Benchmark for SrSnP (P4/nmm)

Electron-phonon coupling. Calculations give 0.46 with PBEsol + SOC, 0.59 with linear response in r2SCAN, 0.48 with linear response in PBEsol, 0.481 with DFT-PBEsol and 0.59 with DFT-r2SCAN. Measurements give 0.55 (tetragonal CaGaN type, single crystal, by McMillan's formula, heat capacity with inverted McMillan formula).

Lattice constant a. Calculations give 4.323 Å with DFT-PBEsol and 4.38 Å with DFT-r2SCAN. Measurements give 4.345 Å (NbCrN type).

Band gap. Calculations give 0.00 eV with HSE12s, 0.00 eV with OFR2, 0.00 eV with DFT-HSE06, 0.00 eV with DFT (LDA), 0.00 eV with WC, 0.00 eV with DFT-PBE, 0.00 eV with DFT-r2SCAN, 0.00 eV with DFT-PBEsol, 0.00 eV with TM, 0.00 eV with vdW-DF-cx, 0.00 eV with PW91, 0.00 eV with optB88-vdW, 0.00 eV with rVV10 and 0.00 eV with optB86b-vdW. Measurements give 0 eV (a metal, no gap).

Superconducting temperature. Calculations give 1.3 K with DFT-r2SCAN, 0.43 K with PBEsol + SOC, 1.3 K with isotropic Eliashberg theory in r2SCAN, 1.5 K with r2SCAN, by Allen and Dynes formula, 1.5 K with r2SCAN, by McMillan's formula, 0.7 K with anisotropic Eliashberg theory in PBEsol, 0.5 K with isotropic Eliashberg theory in PBEsol, 0.48 K with PBEsol + SOC, by McMillan's formula, 1.7 K with anisotropic Eliashberg theory in r2SCAN and 0.49 K with PBEsol + SOC, by Allen and Dynes formula. In the lab it is 2.3 K (by heat capacity, on a single crystal).

Lattice constant c. Calculations give 8.891 Å with DFT-PBEsol and 8.983 Å with DFT-r2SCAN. In the lab it is 8.942 Å (NbCrN type).

Debye temperature. Calculations give 258 K with r2SCAN+rVV10 and 253.2 K with DFT-PBEsol. Measurements give 246 K (tetragonal CaGaN type, single crystal, calorimetric, relaxation calorimetry).